Calculated properties

[PET-OMat-S (machine-learned potential)] Al2NiTb (Cmcm): V/N = 18 Å³/atom
[HSE06+D3(BJ)] NbPtS3Te (Pm): V/N = 19 Å³/atom
[rev-vdW-DF2] SnTiHf2S8 (P2/m): V/N = 22 Å³/atom
[PET-MAD-S 1.6 (machine-learned potential)] Ru3TiP2 (Pmc2_1): V/N = 13 Å³/atom
[PBEsol] ordered InAl2.5Ga0.5BP5 (Cm): V/N = 20 Å³/atom
[PBEsol] In2Ga2BNP4 (Cm): V/N = 18 Å³/atom
[PBEsol] Sn2Ge3SeTe4 (Imm2): V/N = 27 Å³/atom
[PBEsol] Pt3IrSb8 (R-3): V/N = 22 Å³/atom
[HSE06+D3(BJ)] Sn2HfS2Te3Se (P1) (remark: doubtful: it relaxed to a cell whose proportions differ from the given one's by over 8%): V/N = 27 Å³/atom
[HSE06] PdRb2H4 (P4_2/mnm): V/N = 22 Å³/atom; vs experiment: volume 20.60 Å³/atom (diffraction)
[r²SCAN+SOC] Cu2PdPt (Fm-3m): V/N = 13 Å³/atom
[SevenNet-l3i5 (machine-learned potential)] BiGdO4 (P2_1/c): V/N = 14 Å³/atom
[r²SCAN] PtPd3As (C2/m): V/N = 16 Å³/atom
[HSE06] ScRhGe (P-62m): V/N = 16 Å³/atom
[r²SCAN] In2Eu (Imma): V/N = 28 Å³/atom; vs experiment: In2Eu (P63/mmc): volume 28.11 Å³/atom (diffraction)
[SevenNet-0 (machine-learned potential)] NiCo2W (I-4m2): V/N = 12 Å³/atom